Computed values

When orthorhombic yttrium chromite ((001) in-plane biaxial strain of -0.5%) is calculated with WC (remark: not the ground state), the computed VBM–CBM gap is 1.06 eV. When orthorhombic ordered Rb<sub>0.5</sub>Li<sub>0.5</sub>TaO<sub>3</sub> [Amm2, no. 38] ((001) in-plane biaxial strain of -1%) is calculated with PBE, the computed VBM–CBM gap is 2.56 eV. We ran HSE06 on orthorhombic ordered Hf<sub>0.5</sub>Zr<sub>0.5</sub>GeO<sub>4</sub> [C222, no. 21] and found that its computed VBM–CBM gap is 4.46 eV. We ran LDA on orthorhombic NbSi<sub>3</sub>C<sub>2</sub>Ge<sub>2</sub> [Amm2, no. 38] (external pressure of 10 GPa) and found that its computed VBM–CBM gap is 0.00 eV. We ran HSE06 on rhombohedral ordered Ga<sub>0.8</sub>Al<sub>0.2</sub>P [R3m, no. 160] and found that its computed VBM–CBM gap is 2.26 eV. We ran GW (G0W0@LDA) on cubic LN and found that its computed VBM–CBM gap is 2.83 eV. Measurements on LiNbO3 (R3c) find a band gap of 4.19 eV (ultraviolet reflectivity). We ran r2SCAN on monoclinic Si<sub>2</sub>CGe [Cm, no. 8] ((001) in-plane biaxial strain of -0.5%) and found that its computed VBM–CBM gap is 0.00 eV. We ran HSE03 on tetragonal niobium arsenide (NbAs) [I4<sub>1</sub>md, no. 109] ((100) in-plane biaxial strain of +3%) and found that its computed VBM–CBM gap is 0.00 eV. In experiments on unstrained NbAs (I41md), the band gap is 0 eV (metallic, no gap). We ran HSE06 on double perovskite Ba<sub>2</sub>ScTaO<sub>6</sub> and found that its computed VBM–CBM gap is 4.68 eV. Experiment gives it a band gap of 4.66 eV (powder, diffuse reflectance). When Ni4GeSi3 [Amm2] (+1.5% biaxial strain in the (001) plane) is calculated with r2SCAN, the computed VBM–CBM gap is 0.00 eV. When orthorhombic CsCu<sub>2</sub>Br<sub>3</sub> [Cmcm, no. 63] is calculated with PBE, the computed VBM–CBM gap is 1.47 eV. As measured, it has an optical gap of 3.89 eV (powder, photoluminescence excitation peak at room temperature). When orthorhombic ordered Ge<sub>0.125</sub>Si<sub>0.875</sub> [Pmm2, no. 25] is calculated with LDA, the computed VBM–CBM gap is 0.47 eV. We ran PBEsol on orthorhombic HfPtSi [Pnma, no. 62] ((001) in-plane biaxial strain of +2%) and found that its computed VBM–CBM gap is 0.00 eV. We ran HSEsol on tetragonal chromium niobate (CrNbO<sub>4</sub>) [I-4m2, no. 119] ((110) in-plane biaxial strain of +1%) and found that its computed VBM–CBM gap is 1.91 eV. When unstrained CrNbO4 (alloy, P42/mnm) is measured, the band gap is 2.39 eV (UV-vis diffuse reflectance). When orthorhombic Ca<sub>3</sub>MgF<sub>8</sub> [Cmmm, no. 65] ((010) in-plane biaxial strain of -2%) is calculated with PBE, the computed VBM–CBM gap is 6.60 eV. When Cd3ZnSe2Te2 [Cm] (-3% uniaxial strain along [001]) is calculated with HSE06@PBE, the computed VBM–CBM gap is 1.29 eV.